Computed values

cubic lanthanum orthoferrite (space group Pm-3m, no. 221) (lattice fixed to that of SrFeO₃) was studied in MS2, where its net magnetic moment equals 0.2 μB/atom. When unstrained LaFeO3 (orthorhombic perovskite, Pnma) is measured, the saturation moment per atom is 0.0088 μB (single crystal, in a saturating field, weak ferromagnetic moment of canted antiferromagnet, bulk).
MnZn2SiO5 (space group P4/nmm) was studied in r2SCAN, where its net magnetic moment equals 0.6 μB/atom.
cubic C₃NV₄ (space group Pm-3m, no. 221) (lattice fixed to that of Ti₄C₃N) was studied in PBEsol, where its net magnetic moment equals 0.0 μB/atom.
hexagonal Mo₂ReS₈V (space group P-6m2, no. 187) was studied in HSE06, where its net magnetic moment equals 0.2 μB/atom.
monoclinic Cs₂F₁₂LiNi₃ (space group C2/m, no. 12) was studied in PBE+U, where its net magnetic moment equals 0.1 μB/atom.
A two-dimensional crystal of Cl₆MnTi was studied in PBEsol, where its net magnetic moment equals 0.6 μB/atom.
orthorhombic manganese disulfide (space group Pnnm, no. 58) (uniaxial ε_[100] = +1.5%, ε⊥ = 0) was studied in AM05, where its net magnetic moment equals 0.0 μB/atom.
orthorhombic CrHO₂ (space group Cmcm, no. 63) was studied in r2SCAN, where its net magnetic moment equals 0.8 μB/atom.
hexagonal Cr₂Ga₃Hf₃ (space group P6₃/mcm, no. 193) was studied in PBE, where its net magnetic moment equals 0.0 μB/atom.
Within r2SCAN, L10 FeNi is found to have a net magnetic moment of 1.8 μB/atom. When Fe0.5Ni0.5 (alloy, Fm-3m) is measured, the saturation moment per atom is 1.65 μB (magnetisation).
Within HSE03, cubic La₂Mn₂O₇ (space group Fd-3m, no. 227) (lattice fixed to that of Y₂Mn₂O₇) is found to have a net magnetic moment of 0.5 μB/atom.
Within LDA+U, monoclinic O₄TiV (space group Pc, no. 7) is found to have a net magnetic moment of 0.2 μB/atom.
LaFeLu2O6 (space group Amm2) was studied in SCAN, where its net magnetic moment equals 0.5 μB/atom.
tetragonal O₄TaTi (space group I4₁md, no. 109) was studied in LAK, where its net magnetic moment equals 0.2 μB/atom.
Within PBE, monoclinic Ca₂FeO₆Sb (space group P2₁/m, no. 11) (under 3 GPa) (remark: not the ground state) is found to have a net magnetic moment of 0.4 μB/atom.
Within AM05, rhombohedral iron palladium (space group R-3m, no. 166) is found to have a net magnetic moment of 1.6 μB/atom. Experimentally, FePd (disordered fcc, Fm-3m) has a saturation moment per atom of 1.5 μB (298 K, atomically disordered).
Ba2RuNbO6 (space group P4/mmm) was studied in r2SCAN, where its net magnetic moment equals 0.1 μB/atom.
CrFeCN (space group P3m1) (-2.4% biaxial strain in the (0001) plane, other dimensions held) was studied in PBE, where its net magnetic moment equals 0.5 μB/atom.
orthorhombic iron monoantimonide (space group Cmcm, no. 63) was studied in rSCAN, where its net magnetic moment equals 0.0 μB/atom.
tetragonal MnPtSb (space group I-4m2, no. 119) was studied in r2SCAN (remark: not the ground state), where its net magnetic moment equals 0.0 μB/atom. In experiments on MnPtSb (F-43m), the saturation moment per atom is 1.38 μB.
Within HSE06, tetragonal HfMoO₈Ti₂ (space group P422, no. 89) is found to have a net magnetic moment of 0.2 μB/atom.
Within PBEsol, orthorhombic HfO₈Ti₂W (space group C222, no. 21) is found to have a net magnetic moment of 0.1 μB/atom.
orthorhombic CoO₇Sr₃V (space group Aea2, no. 41) was studied in r2SCAN, where its net magnetic moment equals 0.0 μB/atom.
FeCo (space group R-3m) was studied in PBEsol, where its net magnetic moment equals 1.9 μB/atom. When FeCo (phase not stated) is measured, the saturation moment per atom is 2.4 μB (293 K).
Within r2SCAN+rVV10, MnCl2 (space group C2/m) is found to have a net magnetic moment of 0.0 μB/atom.
monoclinic AlMnO₆Sr₃ (space group C2/c, no. 15) was studied in PBE+U, where its net magnetic moment equals 0.4 μB/atom.
Within revTPSS, Mn2STe (space group R3m) is found to have a net magnetic moment of 2.5 μB/atom.
orthorhombic Co₅Rh (space group Pmm2, no. 25) (lattice fixed to that of Ru₅Rh) was studied in LDA, where its net magnetic moment equals 1.6 μB/atom.
Bi2FeAlO6 (space group Amm2) was studied in r2SCAN (remark: not the ground state), where its net magnetic moment equals 0.5 μB/atom.
Within r2SCAN, cubic Al₄Co₃Rh (space group Im-3m, no. 229) (lattice fixed to that of Ru₃RhAl₄) is found to have a net magnetic moment of 0.2 μB/atom.
Within PBEsol, cubic AgInPdRe (space group F-43m, no. 216) (lattice fixed to that of MnPdAgIn) is found to have a net magnetic moment of 0.5 μB/atom.
tetragonal Cr₂N₃Zr (space group I4/mmm, no. 139) was studied in PW91 (remark: not the ground state), where its net magnetic moment equals 0.9 μB/atom.